DFT results

| compound | symmetry | observed | functional | remark | result |
|---|---|---|---|---|---|
| A15 Nb3Au | - | - | BLYP | - | spin magnetic moment μ_S on the niobium atom 0.00 Bohr magnetons |
| apatite Ca5(PO4)3F | - | - | DFT-PBE | - | calculated E_g^dir 5.58 eV |
| magnetoplumbite (PbFe12O19) | - | volume = 10.44 Å³/atom (diffraction) | DFT-PBE | - | cell volume per atom 10.8 A^3/atom |
| cyanospinel K2Hg(CN)4 | - | - | vdW-DF2 | - | stiffness matrix element C33 21.5 GPa; stiffness matrix element C44 1.6 GPa; stiffness matrix element C66 1.6 GPa |
| molybdenum fluoride (MoF5) | C2/m, #12 | - | revPBE+D3 | D3 may have made this false | spin magnetic moment μ_S on the molybdenum atom 0.45 Bohr magnetons |
| pyrite-type RhSe2 | - | RhSe2 (phase not stated): optical gap = 0.6 eV (300 K, direct) | r2SCANh | - | calculated band gap 0.00 eV |
| diamond cubic Si | Fd-3m, #227 | electronic permittivity = 11.7 (cubic) | revPBE | - | high-frequency dielectric constant ε_∞ 12.8 |
| rhombohedral Bi2Te3 | - | a = 4.38 Å (trigonal) | DFT (LDA) | - | cell length a 4.349 Å; unit-cell parameter c 29.971 Å |
| rutile NiF2 | - | longitudinal speed of sound = 6.147 km/s (rutile, 300 K, isotropic Hill average from single-crystal elastic constants, ultrasonic pulse), transverse speed of sound = 3.088 km/s (rutile, 300 K, isotropic Hill average from single-crystal elastic constants, ultrasonic pulse), Debye temperature = 461.9 K (rutile, 300 K, from elastic constants, from Hill average sound velocities at room temperature, ultrasonic pulse) | r2SCAN+D3 | - | sound velocity, longitudinal 6.11 km s⁻¹; transverse acoustic velocity 2.86 km s⁻¹; Debye temperature T_D 418 K |
| Heusler Ru2HfSn | - | - | optB88-vdW | - | cell length a 6.438 Å |
| trirutile CoTa2O6 | - | - | r2SCAN0 | - | spin magnetic moment μ_S on the cobalt atom 2.67 Bohr magnetons |
| cerium ruthenium silicide (CeRu2Si2) | I4/mmm, #139 | - | rev-vdW-DF2 | - | magnetic moment per atom 0.00 μB/atom |
| chalcopyrite ZnGeP2 | I-42d | - | revPBE+D3 | - | isotropic modulus of rigidity 51.0 GPa; effective isotropic Young modulus Y 128 GPa; isotropic Poisson's ratio 0.252; stiffness matrix element C11 131 GPa; stiffness matrix element C12 62.2 GPa; stiffness matrix element C13 63.7 GPa |
| Cs4Ge(P2Se6)2 | Pca2_1, #29 | - | DFT-PBE | it relaxed far from the starting structure | E_form -0.59 eV/atom |
| Li3NiCoMnO6 | C2, #5 | - | PBE+U | - | highest zone-centre mode frequency (LO/TO splitting included) 641 1/cm |
| orthorhombic LiInS2 | - | band gap = 3.57 eV (orthorhombic, direct) | LAK | - | calculated E_g^dir 2.96 eV |
| rock-salt EuTe | - | ordered moment = 6.94 μB (NaCl type, for Eu, extrapolated to 0 K) | DFT-r2SCAN | - | spin magnetic moment μ_S on the europium atom 6.90 Bohr magnetons |
| Na2Zn3(SeO3)4 | C2/c, #15 | - | RPBE | - | cell length a 13.378 Å; lattice constant b 6.935 Å; unit-cell parameter c 15.165 Å; angle between the a and c axes 89.77 deg |
| NdN | Fm-3m | a = 5.1 Å (diffraction) | DFT-r2SCAN | - | cell length a 5.156 Å |
| alpha-GeSe | - | refractive index = 4.25 (at 589 nm) | revPBE | it relaxed far from the starting structure; of the electrons alone, at long wavelengths | index of refraction (n) 2.63; birefringence 1.47 |
| titanium bromide (TiBr2) | P-3m1, #164 | formation enthalpy = -407.4 kJ/mol (298 K) | DFT-r2SCAN | - | E_form -1.38 eV/atom |
| lutetium germanide (Lu5Ge3) | P6_3/mcm, #193 | a = 8.24, c = 6.17 Å (hexagonal) | DFT-PBE | - | cell length a 8.296 Å; unit-cell parameter c 6.218 Å |
| indium bromide (InBr) | Cmcm, #63 | - | HSEsol | of the electrons alone, at long wavelengths | index of refraction (n) 2.70; birefringence 0.318 |
| SmAlO3 | Pnma | formation enthalpy = -1790 kJ/mol, or -3.7104 eV/atom (perovskite, 298 K) | vdW-DF3-opt2 | - | E_form -3.55 eV/atom |
| RbBO2 | R-3c, #167 | volume = 16.12 Å³/atom (293 K, diffraction) | PBE+D3 | - | cell volume per atom 16.3 A^3/atom |
| rock-salt MnO | Fm-3m, #225 | volume = 10.97 Å³/atom (diffraction) | r2SCAN+D4 | - | cell volume per atom 10.7 A^3/atom |
| wurtzite CdSe | P63mc | C33 = 84.3 GPa (hexagonal, single crystal, 298 K), C44 = 13 GPa (hexagonal, 298 K, ultrasound), C66 = 14.4 GPa (wurtzite, single crystal) | DFT-PBE | - | stiffness matrix element C33 73.3 GPa; stiffness matrix element C44 12.7 GPa; stiffness matrix element C66 13.9 GPa |
| K2FeGe3Se8 | P2_1, #4 | - | BLYP | it relaxed far from the starting structure | magnetic moment per atom 0.00 μB/atom |
| Nb2CAs MAX phase | - | - | vdW-DF2 | - | stiffness matrix element C33 291 GPa; stiffness matrix element C44 126 GPa; stiffness matrix element C66 87.6 GPa |
| HgSO4 | Pmn2_1, #31 | volume = 12.59 Å³/atom (diffraction) | vdW-DF2 | - | cell volume per atom 14.1 A^3/atom |
| sodium cobalt oxide (Na7Co2O6) | C2/c, #15 | - | BLYP | - | cell length a 14.910 Å; lattice constant b 5.846 Å; unit-cell parameter c 10.678 Å; angle between the a and c axes 104.77 deg |
| kamiokite (Fe2Mo3O8) | - | - | B3LYP | in its own antiferromagnetic order | magnetic moment per atom 0.00 μB/atom |